First-principles data

HSE06@PBE predicts that fergusonite yttrium niobate has a calculated widest band gap in the vicinity of the Fermi level of 5.639 eV and a calculated HOMO-LUMO energy gap ΔEHL of 5.639 eV. In experiments on it, the band gap is 4.55 eV (monoclinic fergusonite, powder, UV-vis diffuse reflectance).